Computed values

[PBEsol] alpha-Si3N4 (space group P31c), S substituting for N (site 4 of 4), 1 in 16 (remark: doubtful: the moment doesn't fit the electron count, so bands are partly filled on this k-mesh): total spin magnetic moment of the cell = 0.721 Bohr magnetons, largest on-site spin moment = 0.040 Bohr magnetons
[HSE03] tantalum pentoxide(010) surface (space group Cmmm), 19.5 Å film: calculated minimum direct band gap = 3.166 eV [observed: bulk Ta2O5 (Amm2): band gap 4.0 eV (powder, diffuse reflectance)]
[MACE-MPA-0 (machine-learned potential)] ordered Ge0.25Si0.75O2 (space group P2/m), neutral germanium antisite on the silicon site (site 2 of 2), 72-atom cell, from the pure elements: E_f = 2.96 eV
[PBE] gold, (001) film, about 10 Å thick, with Cu for the outermost Au: vacuum work function = 4.21 eV
[PBEsol] Ca2Pd3Ge (space group R-3m), neutral Ca vacancy, 24-atom cell: average outward displacement of the defect's nearest neighbors = -0.054 Å, greatest distance moved by any host atom = 0.628 Å
[PBE] α-germanium telluride (remark: doubtful: the k-points may have missed a band edge, or a crossing of bands): calculated energy gap = 0.53 eV [observed: optical gap 0.5 eV]
[PBE] Cu5Ni(100) surface (space group C2/m), 12.2 Å film: density of states within about 0.2 eV of the Fermi energy = 0.456 states/eV per atom
[PBEsol] ordered W0.5Mo0.5Si2 (space group Cmmm): formation enthalpy = -0.53 eV per atom
[PBE+D3] LiCH3S3 (space group Pna21), neutral carbon-site vacancy, 64-atom cell: calculated largest energy gap near the Fermi level = 1.670 eV, calculated energy gap between occupied and unoccupied states = 1.670 eV
[optB86b-vdW] GeSi5 (space group C2/m), bismuth substituting for germanium, 1 in 6 (remark: doubtful: it includes the strain energy of another functional's geometry): ΔE_sub = 1.51 eV
[PBEsol] delta-AuSn (space group P63/mmc), (10-10) surface, 15.0 Å film: average nearest-neighbor distance = 2.791 Å, z_max − z_min of the slab's atomic positions = 13.41 Å, min. internuclear distance = 2.750 Å
[PET-OMat-S (machine-learned potential)] CoFe3(010) surface (space group Immm), 5.9 Å film: specific surface energy = 2.45 J/m2
[PBE+D3(BJ)] TiHfS2Se2 (space group P2/m): unit-cell parameter a = 5.822 Å, b-axis lattice constant = 3.551 Å, c = 6.150 Å
[r²SCAN] rock-salt MgS (space group Fm-3m): unit-cell parameter a = 5.193 Å, density = 2.674 g/cm³, average nearest-neighbor distance = 2.596 Å, min. internuclear distance = 2.596 Å [observed: a = 5.2 Å (cubic, 298 K), density 2.68 g/cm³ (pycnometry)]
[PET-OMat-S (machine-learned potential)] A15 BiNb3: bulk modulus K = 144 GPa
[PBEsol] PtAl2 (space group I4/mcm), (100) surface, 15.2 Å film: vacuum work function = 4.17 eV